DFT results

## InAl4P2As3 (R3m), +1% uniaxial strain along [0001]
PBEsol results
hole mass (harmonic mean over directions): 0.252 m_e
energy relative to the unstrained cell: 0.879 meV/atom
uniaxial stress, positive in tension: 1.250 GPa

## ZrMoCo₆ (Pmm2)
WC results
magnetic moment: 0.48 μB per atom

## SbI₄ (Imma)
PBE results
remark: doubtful
density of states within about 0.4 eV of the Fermi level: 0.709 states/eV per atom

## Ga2AlN3 (Imm2), -1% uniaxial strain along [010]
HSE06@PBE results
computed band gap: 3.83 eV
experiment: Ga2AlN3 (alloy, P63mc): band gap = 4.09 eV (film, photoluminescence peak)

## W2SSe3 (C2/m), +2% biaxial strain in the (100) plane
MACE-MPA-0+D3(BJ) (machine-learned potential) results
volume: 20.6 Å³ per atom

## Fe₂Co₂PdNi₃ (Pmm2), sheared by +3% between the [100] and [010] axes
EAM (force field) results
energy relative to the unstrained cell: 3.125 meV/atom
shear stress: 2.846 GPa

## LuTaO4 (P-4m2), at 3 GPa
PET-MAD-S 1.6 (machine-learned potential) results
volume: 10.9 Å³ per atom
experiment: LuTaO4 (P2/c) at ambient pressure: volume = 11.92 Å³/atom (diffraction)

## Zn7HgS8 (P3m1)
PBE results
formation energy: -0.71 eV per atom

## NaCuO (I4/mmm), -1% biaxial strain in the (001) plane
PBEsol results
remark: doubtful
hole mass (harmonic mean over directions): 3.219 m_e

## MoSi₃C₄ (Cm)
PBE results
volume: 11.2 Å³ per atom

## ZrW (Cmmm)
PBEsol results
density: 12.72 g/cm³
mean distance to the nearest neighbour: 2.850 Å
lattice constant a: 3.265 Å
lattice constant b: 4.706 Å
lattice constant c: 4.673 Å
mean distance from the W site to its 14 nearest neighbours: 3.047 Å

## Li₂HOCl (Pnma), -1.2% (001) biaxial strain
PBEsol results
volume: 14.3 Å³ per atom

## InGaAl₂O₆ (R3)
PBE results
remark: doubtful
hole mass (harmonic mean over directions): 2.049 m_e

## Sr₂OF₂ (Cmmm)
TPSS results
remark: doubtful
hole mass (harmonic mean over directions): 3.323 m_e

## W₂S₃Se (P3m1), under biaxial strain of +1% in the (0001) plane, other dimensions fixed
PBE+D3(BJ) results
computed band gap: 0.79 eV

## Pd4AuCuSn2 (Amm2)
LDA results
formation energy: -0.35 eV per atom

## GeNbAsO₆ (P312)
MACE-MPA-0 (machine-learned potential) results
lowest optical phonon at the zone centre (negative if imaginary): -122.5 cm⁻¹

## 2H-SiC, -2.25% axial strain in the [112̄0] direction
PBE results
computed band gap: 2.04 eV
experiment: unstrained SiC (2H, P63mc): band gap = 3.3 eV

## Mo₂SeS₃, atomically thin sheet, uniaxially strained by +1.6% along a shortest lattice vector, transverse dimensions unchanged
PET-MAD-S 1.6+D3(BJ) (machine-learned potential) results
energy relative to the unstrained cell: 2.926 meV/atom
uniaxial stress, positive in tension: 1.935 N/m

## ZrTaC₂ (P4/mmm)
r2SCAN results
density of states within about 0.2 eV of the Fermi level: 0.268 states/eV per atom
mean Fermi velocity: 8.003 10⁵ m/s

## InAlPAs (Pmm2)
PBE0 results
computed band gap: 2.52 eV

## Ni₃Cu₃InBi (Pm)
SevenNet-l3i5 (machine-learned potential) results
remark: doubtful: it relaxed to a cell whose proportions differ from the given one's by over 8%; without LO-TO splitting
highest zone-center phonon: 235 cm⁻¹

## Ni₃Zn₅O₈ (P3m1)
PBE+U results
lattice constant a: 6.615 Å
lattice constant c: 5.192 Å

## layered LiCoO₂ (R3̄m)
GW (G0W0 from PBEsol) results
computed band gap: 1.68 eV